DFT results

pyrite-type GeN2, Bi replacing Ge (Bi_Ge), sublattice concentration 1/8 | DFT-PBEsol | substitution energy 4.71 eV
rhombohedral MnFe2Ni (space group R-3m) | HISS | density of states within about 0.2 eV of the Fermi level 0.354 states/eV per atom | spin polarisation near the Fermi level -48.94 % | largest spin moment on one atom 3.587 μB
tetragonal IrRh8 (space group I4/mmm), (001)-oriented surface, slab thickness = 7.6 Å | r2SCAN+D3(BJ)+SOC | work function 5.14 eV
TaCrAlC (space group P63mc) | DFT-r2SCAN | energy of formation -0.29 eV/atom
rhombohedral TiMoC2 (space group R-3m) | LDA (VWN) | density of states within about 0.4 eV of the Fermi level 0.361 states/eV per atom
thortveitite-type Sc2Ge2O7 (space group C2/m), Pd substituting for Ge, 1 in 6 | DFT-HSE06 (remark: doubtful: two programs disagree under PBEsol) | substitution energy 6.40 eV
tetragonal SrPdP (space group I4_1md), O replacing P (O_P), sublattice concentration 1/10 | DFT-r2SCAN | density of states within about 0.4 eV of the Fermi level 0.404 states/eV per atom
hexagonal Ti3Co2Al3 (space group P-62m), neutral Ti monovacancy (V_Ti), vs. pure elements, 24 atoms/cell | MACE-MPA-0 (machine-learned potential) | defect formation energy 2.71 eV
tetragonal HfCuSiAs (space group P4/nmm), (100)-oriented surface, slab thickness = 7.2 Å | DFT-PBEsol | work function 4.65 eV
Mg2RhAu (space group P4/mmm), (110) surface, 11.4 Å film | DFT-PBEsol | surface energy 1.32 J/m2
rhombohedral V4Mo3 (space group R-3m) | PET-OMAD-S (machine-learned potential) | bulk modulus 205 GPa
tetragonal MoGaO4 (space group I4_1md) | DFT-PBEsol | net moment 0.15 μB/atom
Pd2AuZn (space group P4/mmm) | DFT (LDA) | density of states within about 0.4 eV of the Fermi level 0.295 states/eV per atom
1T-HfS2 (space group P-3m1), Ni replacing Hf (Ni_Hf), sublattice concentration 1/9 | DFT (LDA) | computed widest gap near the Fermi level 0.305 eV | computed gap between filled and empty levels 0.305 eV; vs lab value: undoped HfS2 (P-3m1): band gap = 1.96 eV (indirect)
trigonal La10Ge3As3 (space group P31m), neutral interstitial H (H_i), 48-atom host supercell | r2SCAN+SOC | density of states within about 0.4 eV of the Fermi level 0.869 states/eV per atom
orthorhombic BaCaZnP2 (space group Cmc2_1), (100)-oriented surface, slab thickness = 4.2 Å | optPBE-vdW | electron affinity 2.11 eV
Ba4SbTe2Br (space group I4/mmm), (100) surface, 10.3 Å film | HISS | electron affinity 2.19 eV
tetragonal Ba2Zn (space group I4/mcm), (101)-oriented surface, slab thickness = 8.2 Å | DFT-r2SCAN | mean distance to the nearest neighbour 3.445 Å | distance between the film's outermost nuclei 6.267 Å | shortest distance between two atoms 3.385 Å
monoclinic Cd2Sn2As3Sb (space group C2), P replacing As (P_As) (site 1 of 2), sublattice concentration 1/12 | DFT-PBEsol | substitution energy 0.01 eV
tetragonal Ti2Ni2Al (space group P4/mbm), (100)-oriented surface, slab thickness = 10.1 Å | HSE12s | computed band gap 0.00 eV
orthorhombic Hf2TaMoSi2 (space group Pmc2_1) | DFT-PBEsol | bulk modulus 191 GPa
NiF3, (11-20) film, about 10 Å thick, with Cl for the outermost F | DFT-r2SCAN | ionization energy 6.51 eV
CdInSbSe (space group R3m) | PET-OMat-S (machine-learned potential) | energy of formation -0.34 eV/atom
La2ScRh4P3 (space group P-4m2) | DFT (LDA) | density of states within about 0.4 eV of the Fermi level 0.598 states/eV per atom
orthorhombic K2CuP (space group Cmcm), Ni replacing Cu (Ni_Cu), sublattice concentration 1/8 | DFT-PBEsol | computed gap between filled and empty levels 0.000 eV
trigonal CeTi2O6 (space group P-31m) | r2SCAN+rVV10 | energy of formation -3.47 eV/atom; vs lab value: CeTi2O6 (C2/m): formation enthalpy = -2949 kJ/mol (298 K, oxide melt drop solution calorimetry)
hexagonal Ti6NiAl2 (space group P-62m), neutral Ti monovacancy (V_Ti) (13-fold site), vs. pure elements, 27 atoms/cell | r2SCAN+rVV10 (remark: doubtful: it includes the strain energy of another functional's geometry) | defect formation energy 2.96 eV
rhombohedral La2SeF2Cl2 (space group R-3m), atomically thin sheet, 1L | HISS | ionization energy 7.71 eV
triclinic CuTa2O6 (space group P-1), (100)-oriented surface, slab thickness = 3.6 Å | LDA+U (remark: not the ground state; doubtful: it includes the strain energy of another functional's geometry) | surface energy 0.92 J/m2
tetragonal TaNb2Ir (space group P4_2/mmc), neutral interstitial N (N_i), vs. pure elements, 32 atoms/cell | DFT (LDA) (remark: doubtful: it includes the strain energy of another functional's geometry) | defect formation energy -1.07 eV
tetragonal CuAl4 (space group I4/mmm) | DFT-r2SCAN | lattice constant a 2.806 Å | lattice constant c 18.77 Å
TiAg, (101) slab, around 14 Å in thickness | DFT (LDA) | density of states within about 0.2 eV of the Fermi level 0.810 states/eV per atom